| compound | space group | case | functional | mean atomic volume [Å^3/atom] | lab value |
|---|---|---|---|---|---|
| α-elemental boron | No. 166 | -1% biaxial strain in the (0001) plane | r²SCAN+rVV10 | 7 | unstrained B (R-3m): volume 7.32 Å³/atom (diffraction) |
| elemental lithium (Li) | No. 225 | +2.4% biaxial strain in the (110) plane | DFT (r2SCAN) | 22 | unstrained Li (Fm-3m): volume 21.35 Å³/atom (diffraction) |
| cubic elpasolite cesium sodium yttrium fluoride | - | - | DFT (r2SCAN) | 18 | - |
| CsCl-type AuZn | - | -0.5% uniaxial strain along [111] | DFT-PBE | 16 | unstrained AuZn (Pm-3m): volume 16.23 Å³/atom (diffraction) |
| antifluorite dilithium selenide | - | - | DFT-PBE | 18 | volume 18.05 Å³/atom (diffraction) |
| magnesium germanium nitride (MgGeN₂) | No. 160 | -1.2% biaxial strain in the (0001) plane | DFT-PBEsol | 12 | - |
| fluorite CdF2 | Fm-3m | -0.8% biaxial strain in the (001) plane | PET-OMat-S (machine-learned potential) | 14 | unstrained CdF2 (Fm-3m): volume 13.03 Å³/atom (diffraction) |
| YRu₃B₂ | No. 191 | - | DFT (LDA) | 13 | volume 13.13 Å³/atom (diffraction) |